Relaxed structures from a DFT study of interstitial Mo in TeO2 (P41212)

They can include metastable forms and reference structures, such as a clean host or a free molecule. Learned potentials proposed many of the starting structures, and made any amorphous part.

A periodic cell (MoO32Te16, net moment 2 μB), relaxed in DD-RSH-CAM with forces of up to 0.13 eV/Å left:
49
Lattice="-9.6885 0 0 0 -9.6885 0 -4.8443 -4.8443 7.7035" pbc="T T T"
Te -4.742 -9.501 0.013
Te -9.398 -4.733 0.038
Te -1.215 -9.406 0.213
Mo -8.271 -9.349 0.165
O -2.956 -6.146 0.504
O -7.769 -1.442 0.457
O -7.973 -6.059 0.623
O -3.516 -1.295 0.721
O -4.234 -8.39 1.419
O -4.046 -3.793 1.485
O -8.89 -3.662 1.474
O -8.492 -8.38 1.721
Te -2.623 -7.158 2.012
Te -7.346 -2.457 2.033
Te -2.71 -2.364 2.006
Te -7.209 -6.926 2.091
O -6.169 -5.164 2.401
O -11.066 -10.436 2.536
O -6.161 -10.374 2.458
O -10.855 -5.675 2.477
O -8.582 -11.373 3.157
O -3.856 -6.345 3.242
O -3.797 -11.55 3.407
O -8.355 -6.444 3.481
Te -9.831 -9.878 3.809
Te -5.071 -9.801 3.814
Te -4.991 -4.854 3.803
Te -9.801 -5.051 3.865
O -6.872 -3.424 4.124
O -11.382 -3.599 4.23
O -6.485 -8.423 4.346
O -11.36 -8.609 4.432
O -5.65 -5.97 5.122
O -10.217 -10.995 5.233
O -5.711 -10.813 5.211
O -10.382 -6.108 5.263
Te -11.955 -12.224 5.626
Te -7.257 -12.081 5.605
Te -6.924 -7.357 5.827
Te -11.842 -7.553 5.859
O -13.196 -3.998 6.084
O -13.037 -9.109 6.413
O -8.181 -9.036 6.414
O -8.46 -4.052 6.383
O -5.885 -12.819 6.577
O -5.688 -7.958 7.053
O -11.042 -12.917 7.152
O -10.625 -8.073 7.154
Te -9.375 -9.618 7.668
